* ScNi3Cu2 (P2_13): r²SCAN bulk modulus 163 GPa
* Rb4Y2CdHfO8 (P312): r2SCAN+rVV10 shear modulus 48 GPa, Young's modulus 124 GPa
* Lu2Mg3O6 (Cmc2_1): r²SCAN bulk modulus 159 GPa
* Mo4Ge3Si5 (P4/nmm): r²SCAN shear modulus 178 GPa, Young's modulus 412 GPa
* Th2BeGa2Si3 (P63/mmc): r²SCAN density 7.18 g/cm³, energy above competing phases 122 meV/atom, cohesive energy 4.83 eV/atom, states at Fermi level 0.28 per eV per atom
* CsKCa6Si2As2 (R3m): r²SCAN formation energy -0.75 eV per atom
* Pb2Ta2O7 (C2/c): r2SCAN+rVV10 formation energy -2.52 eV per atom
* MnAl2B (Pmmm): r²SCAN largest atomic moment 2.16 μB, magnetisation 0.00 T, size of the spin polarisation at Fermi level 0.00 %, lead of parallel spins over the best other order -77 meV per magnetic atom
* Cs3RbLi3Te3 (P4/nmm): r2SCAN+rVV10 net magnetic moment 0.00 μB per atom
* TaSe2S (P21/m), (10-3) surface: r²SCAN (remark: perhaps lowered by a distortion) surface energy 0.01 J/m²
* Lu2O2(CO3) (C2/c), (10-1) surface: r²SCAN surface energy 1.19 J/m²
* lyonsite-type Li2Ni2Mo3O12: r2SCAN+U formation energy -1.93 eV per atom
* LaSi (Cmcm): r²SCAN density 5.37 g/cm³, energy above competing phases -33 meV/atom, cohesive energy 5.11 eV/atom, states at Fermi level 0.75 per eV per atom [measured: LaSi (orthorhombic, Pnma): density = 5.386 g/cm³ (X-ray density)]
* LiHgZn3InS6 (Pm), start: r²SCAN, carriers: electrons: G0W0 from r2SCAN, with spin-orbit coupling where it matters, averaged at 300 K, over all directions mean electron mass by G0W0 0.20 mₑ
* ZnGeN2 (C222): HSE06 volume 11.3 Å³ per atom [measured: ZnGeN2 (Pna21): volume = 11.40 Å³/atom (diffraction)]
* Pt10Au3Zn3 (P4/mmm): r²SCAN net magnetic moment 0.00 μB per atom